Crystal & Space group & Case & Theory & Remark & Result & measured \\
\hline
zirconium silicate & I4₁/a & cell parameters taken from ZrGeO₄ & GW (G0W0@PBE) & - & calculated min. direct gap 5.907 eV & - \\
wurtzite lanthanum nitride & - & - & MACE-MPA-0 (machine-learned potential) & doubtful: it relaxed to a cell whose proportions differ from the given one's by over 8% & mean atomic volume 21.7 Å^3/atom & LaN (Fm-3m): volume 18.62 Å³/atom (diffraction) \\
Au₃Cu₄ & Imm2 & -1% (001) biaxial strain & PET-OMAD-S (machine-learned potential) & - & mean atomic volume 13.8 Å^3/atom & - \\
Ti₂NiSi₆ & Immm & cell parameters taken from Co₂NiSi₆ & DFT-r2SCAN & - & calculated Eg 0.00 eV & - \\
WReS₄ & - & 2D slab & DFT-PBE & - & work function Φ 4.34 eV & - \\
NaMgBO₃ & C2/c & ε_[100] = +0.5%, uniaxial & DFT-PBE & without LO-TO splitting & highest Γ-point phonon frequency 1215 cm-1 & - \\
Ge₂SSe & Pmc2₁ & - & rev-vdW-DF2 & - & crystallographic density Dx 4.785 g/cm^3; nearest-neighbor distance averaged over all atoms 2.486 Å & - \\
zinc selenide & P6₃mc & cell parameters taken from ZnS & HSE06@PBE & - & calculated Eg 2.95 eV & unstrained ZnSe (wurtzite, P63mc): band gap 2.8 eV (300 K, direct) \\
Fe₂PtPdNi₄ & Amm2 & ε_[001] = -0.5%, uniaxial & DFT-PBEsol & - & mean density of states in a window of roughly ±0.2 eV centred on EF 0.832 states/eV per atom; spin polarization near the Fermi level -61.62 %; maximum local spin moment 2.957 μ_B; energy relative to the unstrained structure 0.156 meV/atom; tension-positive uniaxial stress -0.825 GPa & - \\
hcp Rb & P63/mmc & - & DFT-PBE & - & mean atomic volume 92.1 Å^3/atom & Rb (Im-3m): volume 88.56 Å³/atom (90 K, diffraction) \\
NbSiCSn & P3m1 & - & PET-MAD-S 1.6 (machine-learned potential) & - & elastic tensor component C11 107.6 GPa; elastic tensor component C12 104.3 GPa; elastic tensor component C13 76.13 GPa; elastic tensor component C33 357.3 GPa; elastic tensor component C44 -87.98 GPa & - \\
NiB & Pnma & - & DFT-PBEsol & - & E_form -0.30 eV atom⁻¹ & NiB (orthorhombic, Cmcm): formation enthalpy -46.4 kJ/mol (298 K) \\